KAgSe in P4/nmm, (100) surface, 17.8 Å film; PBEsol; valence band maximum below the vacuum level 3.54 eV
CsSnSb in P63mc, (11-20) face, 4.5 Å thick film; HSE06; valence band maximum below the vacuum level 3.16 eV
W2S3Se in Pc, sheet, 1 layer; HSE06+D3 (remark: doubtful); valence band maximum below the vacuum level 5.72 eV
Cd2HgSe2Te in Cm, (0 1 0) face, 4.4 Å thick film; HSE06; valence band maximum below the vacuum level 5.98 eV
RhAsTe in P213, (0 0 1) face, 15.4 Å thick film; vdW-DF-cx; valence band maximum below the vacuum level 4.80 eV
La2CoAlO6 in R-3, (11-20) surface, 5.4 Å film; HSE06; valence band maximum below the vacuum level 6.61 eV
RbAg3Te2 in C2/m, (1 1 0) face, 13.0 Å thick film; PBEsol; valence band maximum below the vacuum level 4.02 eV
ordered CuIn0.5Al0.5Te2 in I-42m, (1 0 0) face, 12.2 Å thick film; r²SCAN; valence band maximum below the vacuum level 4.65 eV
wolframite-type iron(II) molybdate in P2/c, (0 0 1) face, 4.9 Å thick film; HISS (remark: doubtful: this k-mesh is coarse for a metal); valence band maximum below the vacuum level 7.56 eV
Li2ZnSi in P63/mmc, (0001) face, 4.1 Å thick film; MS-PBEl; valence band maximum below the vacuum level 1.79 eV
WTiSi2C4 in P3m1, (11-20) face, 6.3 Å thick film; rev-vdW-DF2; valence band maximum below the vacuum level 4.62 eV
Rb2NaRuF6 in Fm-3m, (110) surface, 12.0 Å film; HSE06; valence band maximum below the vacuum level 5.57 eV
cadmium sulphide in R3m, (11-20) face, 6.2 Å thick film; HSE06; valence band maximum below the vacuum level 6.55 eV; vs measured: CdS (P63mc): ionisation energy 7.26 eV (photoemission)
MgZrN2, (001) slab, ~11 Å thick ({11-20} of the parent hexagonal lattice), outermost Mg replaced by Ca; HSE06; valence band maximum below the vacuum level 3.48 eV
WAlN2 in P3m1, (11-20) face, 4.5 Å thick film; HSE06; valence band maximum below the vacuum level 3.59 eV
Na3BrI2 in I4/mmm, (1 1 0) face, 15.7 Å thick film; r²SCAN-L; valence band maximum below the vacuum level 6.12 eV